Task: estimate the PBEsol result for Cd1 Pb1 Se1 Te1 [P3m1].
Answer: hole effective mass (harmonic mean over directions) 0.375 mₑ

Q: What does PBE give for As1 In4 P2 Sb1 [Pmm2] (under uniaxial strain of +0.75% in the [010] direction)?
A: The longest Sb bond length in the first coordination shell is 2.815 Å and the average transverse strain is -0.227 %.

Q: What does SevenNet-l3i5 (machine-learned potential) give for InGaPBi [Cm]?
A: The ΔHf is -0.1 eV per atom.

Task: estimate the PBEsol result for PdAu7 [Cmmm].
Answer: cell length a 5.781 Å, b-axis lattice constant 16.15 Å, c 2.900 Å, density 18.22 g cm⁻³, mean nearest-neighbour (NN) spacing 2.854 Å and shortest bond length from Au to its first coordination sphere 2.838 Å

Q: What does MACE-MPA-0 (machine-learned potential) give for intermetallic Ru2Co4InAl [R-3m]?
A: The ΔHf is 0.1 eV per atom.

Task: estimate the SevenNet-0 (machine-learned potential) result for the barium strontium titanium oxide BaSr2Ti3O9 [P-3m1] (ε_biax = -1% in the (11-20) plane).
Answer: E_strained − E_unstrained 2.660 meV per atom and average in-plane stress (σxx + σyy)/2 (tensile > 0) -3.427 GPa

Task: estimate the PBE result for intermetallic CuIn4 [I4/mmm] (under uniaxial strain of +1.5% in the [100] direction).
Answer: c 21.46 Å, density 7.333 g cm⁻³, mean nearest-neighbour (NN) spacing 3.044 Å, shortest bond length from Cu to its first coordination sphere 2.878 Å, longest Cu bond length in the first coordination shell 2.878 Å and average transverse strain -0.583 %

Task: estimate the PBE+D3(BJ) result for As2 Cl2 Ge1 Si1 [C2] (ε_biax = +0.75% in the (001) plane).
Answer: cell length a 7.880 Å, b-axis lattice constant 11.13 Å, c 5.153 Å, density 3.012 g cm⁻³, mean nearest-neighbour (NN) spacing 2.179 Å and shortest bond length from Cl to its first coordination sphere 2.093 Å

Q: What does LDA give for Ge2 Sc2 Te5 [P-3m1] (P-3m1 ordering, 43% unlike pairs) (remark: doubtful: it includes the strain energy of another functional's geometry)?
A: The relative energy vs. the P-3m1 ordering with 29% heteroatomic pairs is 12.59 meV per atom.

Task: estimate the WC result for intermetallic PtNi2CoAl2 [P4mm].
Answer: magnetic moment 0.2 μ_B/atom

In the lab, Si (P63/mmc) shows a highest zone-centre phonon of 516 cm⁻¹ (4-layer polytype, powder, Raman at room temperature).
Task: estimate the PBE result for hexagonal diamond elemental silicon [P63/mmc] (remark: without LO-TO splitting).
Answer: ω_max(Γ) 498 1/cm

Task: estimate the SevenNet-l3i5 (machine-learned potential) result for B2 C2 Cd3 Sn3 [P-6m2] (ε_biax = +0.8% in the (0001) plane).
Answer: E_strained − E_unstrained 1.073 meV per atom and average in-plane stress (σxx + σyy)/2 (tensile > 0) 1.165 GPa

Q: What does LDA give for 3R-molybdenum(IV) sulfide?
A: The lowest optical-branch frequency at the BZ center (negative for an imaginary mode) is 292.7 1/cm.

Task: estimate the WC result for PbFCl-type SrFBr.
Answer: volume 21 Å^3/atom

Q: What does HSE06@PBE give for Bi4 I1 N1 O4 [C2/m]?
A: The calculated direct band gap is 1.050 eV.

Measurements on NbMn2 (P63/mmc) find a formation enthalpy of -45.2 kJ/mol (at 298 K, by drop calorimetry).
Q: What does PBEsol give for NbMn2 Laves phase?
A: The ΔHf is -0.2 eV per atom.